Simulation summary

| formula | symmetry | case | functional | result | observed |
|---|---|---|---|---|---|
| Ca₃Y | Cmmm | 8 GPa | DFT (PBEsol) | calculated energy gap 0.0 eV | - |
| Nb₆MoPd | I4/mmm | (110) biaxial strain, ε = -1.5% | r2SCAN meta-GGA | average DOS within approximately ±0.2 eV of the Fermi level 0.742 states/eV per atom; elastic strain energy 6.795 meV per atom; ⟨σ_∥⟩ (tension positive) -4.032 GPa | - |
| TiVO₄ | Pmn2₁ | - | HSE06 hybrid DFT | largest on-site spin moment 0.841 μ_B | - |
| Co₄Al₃Ni₃ | P3m1 | - | r2SCAN meta-GGA | mass density 6.980 g cm⁻³; ⟨d_NN⟩ 2.443 Å; length of lattice vector a 2.606 Å; cell parameter along the c axis 19.94 Å; ⟨d⟩ from the Al site to its 12 NNs 2.594 Å | - |
| Nb3Rh | Pm-3n | - | GW (G0W0 from PBEsol) | calculated energy gap 0.0 eV | band gap = 0 eV (A15, a metal, no gap) |
| tellurite (TeO₂) | - | (001) biaxial strain, ε = -4.5% | rev-vdW-DF2 | volume 15 A^3/atom | unstrained TeO2 (Pbca): volume = 15.36 Å³/atom (diffraction) |
| PdCu₄ | C2/m | - | DFT (PBEsol) | calculated energy gap 0.0 eV | - |
| V5Pt7 | C2/m | - | DFT (PBEsol) | mass density 16.01 g cm⁻³; ⟨d_NN⟩ 2.628 Å; length of lattice vector a 8.593 Å; unit cell dimension b 3.807 Å; cell parameter along the c axis 10.81 Å; β (conventional cell) 108.2 ° | - |
| Ti₂Rh₄NiPd | Cmmm | - | DFT (PBEsol) | length of lattice vector a 7.367 Å; unit cell dimension b 7.669 Å; cell parameter along the c axis 3.808 Å; mass density 10.38 g cm⁻³; ⟨d_NN⟩ 2.611 Å | - |
| VPbGe | P3112 | - | DFT (PBEsol) | mass density 10.15 g cm⁻³; ⟨d_NN⟩ 2.744 Å; length of lattice vector a 5.171 Å; cell parameter along the c axis 7.010 Å; ⟨d⟩ from the Pb site to its 10 NNs 2.914 Å | - |
| Fe2Pd12ZnHg | I4/mmm | spins ferromagnetic | DFT (PBEsol) | average DOS within approximately ±0.4 eV of the Fermi level 0.879 states/eV per atom; spin polarization ratio near the Fermi energy -15.58 %; largest on-site spin moment 3.204 μ_B | - |
| NaAcFeH6 | P3m1 | - | DFT (PBEsol) | Voigt–Reuss–Hill shear modulus 30.09 GPa; E_VRH 77.12 GPa; elastic stiffness c11 132.3 GPa; elastic stiffness c12 37.27 GPa; elastic stiffness c13 28.92 GPa | - |
| TaMoN₂ | Pmm2 | - | HSE06 hybrid DFT | average DOS within approximately ±0.2 eV of the Fermi level 0.286 states/eV per atom; mean magnitude of the group velocity on the Fermi surface 5.903 10⁵ m/s | - |
| ZrTi₂GeO₈ | Cm | 5 GPa | DFT-LDA | calculated direct gap E_g,dir 2.943 eV | - |
| InScZnO4 | R3m | -2% biaxial strain in the (0001) plane | DFT (PBEsol) | volume 12 A^3/atom | - |
| C₆H₄N₂O₄ | P2₁/c | 4.5 GPa | HSE06+D3 | length of lattice vector a 5.373 Å; unit cell dimension b 5.215 Å; cell parameter along the c axis 11.00 Å; mass density 1.999 g cm⁻³; ⟨d_NN⟩ 1.168 Å; smallest first-neighbour distance of oxygen 1.219 Å | C6H4N2O4 (P21/c): a = 5.684 Å (single crystal, single-crystal diffraction, on the paper's own axes) |